First-principles data

W₃TaSe₆Te₂ [Pmm2] by r2SCAN+rVV10 → density of states N(E) averaged over approximately E_F ± 0.4 eV 0.229 states/eV per atom
chalcopyrite MgSiAs₂ [I4̄2d], Zn dopant on a Si site (Zn_Si), on 1 of 10 sublattice sites by DFT-r2SCAN → substitution energy 1.60 eV
HfCuGe2 [P4/nmm], (101) surface, 6.9 Å film by MS-B86bl → density of states N(E) averaged over approximately E_F ± 0.2 eV 0.601 states/eV per atom
TiWHf₂O₈ [Immm] by DFT-HSE06 (remark: doubtful) → theoretical energy band gap 0.75 eV
CuK₂Rb₃P₂ [R3̄m] by HISS → conduction-band effective mass 0.25 m₀
Zn₂Cu₂Ca₃Sb₄ [P3̄m1], neutral Cu vacancy (V_Cu), 44-atom supercell by DFT-HSE06 → density of states N(E) averaged over approximately E_F ± 0.4 eV 0.088 states/eV per atom
AuNa₅Cl₄ [C2/m] by DFT-PBEsol → theoretical energy band gap 2.80 eV
Cu₂Sc₂Ba₃O₅S₂ [I4/mmm], neutral O vacancy (V_O) (site 1 of 2), 28-atom supercell, referenced to the pure elements by DFT-r2SCAN → ΔE_f 6.77 eV
Pd₉Y₂La [P4/mmm], neutral Pd self-interstitial (Pdᵢ), 24-atom supercell by DFT-r2SCAN → largest host-atom relaxation distance 1.154 Å
Cu₃Fe₄DyO₁₂ [Im3̄] by DFT-PBEsol → cell parameter a 7.089 Å; vs observed: a = 7.314 Å (300 K, diffraction)
ordered Cd₀.₇₅Hg₀.₂₅Se [Pmn2₁], (110)-oriented surface, 11.3-Å-thick slab by DFT-HSE06 → EA 4.30 eV
Al₂CuNi₂ [R3m] by PET-OMat-S (machine-learned potential) → B_0 134 GPa
Cu2HfS3 [P21/m] by DFT-PBEsol → theoretical E_g^dir 0.540 eV
LiSrCrF6 [P312], neutral Cr interstitial, 27-atom cell by DFT-PBEsol → total spin magnetic moment of the cell 15 μ_B, maximum atom-resolved spin moment 2.861 μ_B
CrMo₄ [I4/m], neutral Mo on the Cr site (Mo_Cr), 25-atom supercell by DFT-r2SCAN → density of states N(E) averaged over approximately E_F ± 0.4 eV 0.644 states/eV per atom
VMoNb₂S₈ [Imm2] by r2SCAN+D3(BJ) → density of states N(E) averaged over approximately E_F ± 0.4 eV 0.582 states/eV per atom
Hg₂B₂₃P₁₀As₁₀Sb₅ [P1], middle dopant–dopant configuration by DFT (LDA) (remark: doubtful: it includes the strain energy of another functional's geometry) → pairwise interaction energy ΔE_int (positive = repulsive) -0.762 eV
Sn₅In₂ [Immm], (100)-oriented surface, 6.7-Å-thick slab by DFT-HSE06 → theoretical energy band gap 0.00 eV
Mo3Al2C [P4132], (001) surface, 5.1 Å film by DFT-HSE06 → work function 4.18 eV
ordered PtSe₁.₂Te₀.₈ [P1̄], As dopant on a Se site (As_Se) (site 2 of 3), on 1 of 12 sublattice sites by rVV10 → density of states N(E) averaged over approximately E_F ± 0.4 eV 0.336 states/eV per atom
Pb₄MgSe₅ [C2/m] by SevenNet-l3i5 (machine-learned potential) → formation energy from the elements -0.68 eV/atom
PdAl2 [Fm-3m] by rSCAN → density of states N(E) averaged over approximately E_F ± 0.4 eV 0.368 states/eV per atom
ordered FeSi₁.₂₅Ge₀.₇₅ [C2] by PET-OMat-S (machine-learned potential) → polycrystalline shear modulus in the Voigt-Reuss-Hill approximation 60.12 GPa, isotropic Young's modulus in the Voigt–Reuss–Hill (VRH) scheme 155.3 GPa, highest Gamma-point phonon wavenumber of the calculated cell 462.6 1/cm, energy relative to the composition-weighted average of FeGe₂ and FeSi₂ in their P42/mnm forms 17.41 meV atom⁻¹, polycrystalline Poisson's ratio ν (Hill average) 0.292, longitudinal sound velocity v_l (polycrystalline) 6.309 km/s
TiSiC₂ [Pmc2₁] by DFT-r2SCAN → cell parameter a 3.233 Å, b lattice parameter 5.871 Å, cell parameter along the c axis 4.821 Å
2H-MoSSe [P63mc], sheet, 2 layers by LDA (VWN) → theoretical E_g^dir 0.991 eV
Hf2Zr2O [P4/mmm] by r2SCAN+SOC → density of states N(E) averaged over approximately E_F ± 0.4 eV 0.715 states/eV per atom
tetragonal YSi₂, Cd dopant on an Y site (Cd_Y), on 1 of 18 sublattice sites by DFT-r2SCAN → density of states N(E) averaged over approximately E_F ± 0.4 eV 0.410 states/eV per atom
Ba2HfS2Se2 [I4/mmm], (100) surface, 7.4 Å film by DFT-PBEsol → ionization potential 4.25 eV
Ir2AuSi2 [I4/mmm], (101) surface, 3.5 Å film by DFT-PBEsol (remark: doubtful) → density of states N(E) averaged over approximately E_F ± 0.2 eV 0.324 states/eV per atom
PuPt2 [Fd-3m], neutral Pt vacancy, 24-atom cell, Pt-rich by DFT (LDA) (remark: doubtful: it includes the strain energy of another functional's geometry) → ΔE_f 2.47 eV
α-As2Te3, Au replacing Te (site 3 of 3), 1-in-18 replacement by r2SCAN+rVV10 → substitution energy 1.26 eV
V₄N₃ [I4/mmm] by DFT-PBEsol → density of states N(E) averaged over approximately E_F ± 0.4 eV 0.653 states/eV per atom